With optB86b-vdW, we obtain for Fe₂As (P4/nmm, tetragonal) a shear modulus of a randomly oriented polycrystal of 39.7 GPa, an isotropic Young's modulus of 110 GPa, an isotropic transverse contraction ratio of 0.383, an elastic stiffness constant C11 of 204 GPa, an elastic stiffness constant C12 of 96.8 GPa and an elastic stiffness constant C13 of 137 GPa.
Calculations on cubic MnKF₃ with revPBE+D3 yield a shear modulus of a randomly oriented polycrystal of 26.3 GPa, an isotropic Young's modulus of 68.2 GPa, an isotropic transverse contraction ratio of 0.298, an elastic stiffness constant C11 of 97.6 GPa, an elastic stiffness constant C12 of 35.8 GPa and an elastic stiffness constant C13 of 35.8 GPa. In the lab, it shows a shear modulus of 30.96 GPa (cubic perovskite, 298 K, Hill average of single-crystal elastic constants, ultrasonic pulse), a Poisson's ratio of 0.294 (perovskite, single crystal, 298 K, Hill average of single-crystal constants, ultrasonic pulse), a C11 of 115.3 GPa (perovskite, 293 K, sound velocity) and a C12 of 40.5 GPa (cubic, single crystal, Brillouin scattering).
With PBE+D3, we obtain for monoclinic LaPO₄ a shear modulus of a randomly oriented polycrystal of 50.9 GPa, an isotropic Young's modulus of 132 GPa, an isotropic transverse contraction ratio of 0.300, an elastic stiffness constant C11 of 238 GPa, an elastic stiffness constant C12 of 70.6 GPa and an elastic stiffness constant C13 of 67.8 GPa. When it is measured, the shear modulus is 52 GPa (monazite), the Young's modulus is 133 GPa (monazite) and the Poisson's ratio is 0.28 (monazite).
With r2SCAN0, we obtain for CdSiP2 (I-42d) a shear modulus of a randomly oriented polycrystal of 45.5 GPa, an isotropic Young's modulus of 117 GPa, an isotropic transverse contraction ratio of 0.281, an elastic stiffness constant C11 of 136 GPa, an elastic stiffness constant C12 of 62.3 GPa and an elastic stiffness constant C13 of 71.1 GPa.
Calculations on NbN (Fm3̄m, cubic) with r2SCAN yield a shear modulus of a randomly oriented polycrystal of 131 GPa, an isotropic Young's modulus of 347 GPa, an isotropic transverse contraction ratio of 0.323, an elastic stiffness constant C11 of 703 GPa, an elastic stiffness constant C12 of 137 GPa and an elastic stiffness constant C13 of 137 GPa. As measured, NbN (Fm-3m) has a shear modulus of 165 GPa (Voigt average of elastic constants measured by neutron scattering), a Young's modulus of 400 GPa (sound velocity), a Poisson's ratio of 0.26 (sound velocity), a C11 of 608 GPa (295 K, neutron scattering) and a C12 of 134 GPa (295 K, neutron scattering).
Calculations on K₂MgC₂O₆ (R3̄m, rhombohedral) with HSE06+D3 yield a shear modulus of a randomly oriented polycrystal of 29.2 GPa, an isotropic Young's modulus of 76.4 GPa, an isotropic transverse contraction ratio of 0.310, an elastic stiffness constant C11 of 187 GPa, an elastic stiffness constant C12 of 58.2 GPa and an elastic stiffness constant C13 of 32.5 GPa.
Calculations on rocksalt YS with MS2 yield a shear modulus of a randomly oriented polycrystal of 47.1 GPa, an isotropic Young's modulus of 122 GPa, an isotropic transverse contraction ratio of 0.298, an elastic stiffness constant C11 of 250 GPa, an elastic stiffness constant C12 of 26.3 GPa and an elastic stiffness constant C13 of 26.3 GPa. Experiment gives it a shear modulus of 48.88 GPa (single crystal, isotropic average of ultrasonic single-crystal elastic constants), a Young's modulus of 125.5 GPa (single crystal, isotropic average of ultrasonic single-crystal elastic constants), a Poisson's ratio of 0.284 (single crystal, isotropic average of ultrasonic single-crystal elastic constants), a C11 of 250 GPa and a C12 of 20 GPa.
Calculations on CsCl-type CoTi with LDA yield a shear modulus of a randomly oriented polycrystal of 37.4 GPa, an isotropic Young's modulus of 106 GPa, an isotropic transverse contraction ratio of 0.417, an elastic stiffness constant C11 of 237 GPa, an elastic stiffness constant C12 of 200 GPa and an elastic stiffness constant C13 of 200 GPa. Measurements on CoTi (Pm-3m) find a shear modulus of 54 GPa, a Young's modulus of 143 GPa, a C11 of 203 GPa (rectangular parallelepiped resonance) and a C12 of 129 GPa (rectangular parallelepiped resonance).